According to GW (G₀W₀@PBE), InBN2 in #115 (+0.5% equibiaxial strain in (110)) has a calculated band-gap energy of 1.51 eV. According to PBEsol, Cd2HgSe3 in #119 has a Hill-averaged shear modulus G_H of 14.95 GPa, a Young's modulus (Voigt–Reuss–Hill average) of 40.93 GPa, a second-order elastic constant C11 of 77.47 GPa, a second-order elastic constant C12 of 32.77 GPa, a second-order elastic constant C13 of 46.37 GPa and a second-order elastic constant C33 of 62.81 GPa. At the MACE-MPA-0 (machine-learned potential) level, Ni3AgIn2 in #187 shows a Hill-averaged shear modulus G_H of 40.82 GPa, a Young's modulus (Voigt–Reuss–Hill average) of 106.5 GPa, a second-order elastic constant C11 of 166.4 GPa, a second-order elastic constant C12 of 79.10 GPa, a second-order elastic constant C13 of 42.29 GPa and a second-order elastic constant C33 of 163.5 GPa. According to PBEsol, CsCl-type LaCd has a mean atomic volume of 28.7 Å³/atom. Experimentally, it has a volume of 29.89 Å³/atom (diffraction). According to WC, rock-salt ZnO in Fm-3m (at 12 GPa) has a hole effective mass (harmonic mean over directions) of 0.739 m₀. Experimentally, ZnO (wurtzite, P63mc) at ambient pressure has a hole mass of 0.59 m_e (single value). According to PBEsol, ordered Sn0.25Si0.75O2 in #71 has an electron effective mass of 0.34 m₀. At the PBEsol level, B1 barium selenide (at p = 8 GPa) shows a lattice thermal conductivity at 300 K, averaged over x, y and z of 15.83 W/m-K and a direction-averaged lattice contribution to the thermal conductivity at 300 K with every element isotopically pure of 16.23 W/m-K. At the PBEsol level, VZrC2 in #187 shows a K_0 of 205 GPa.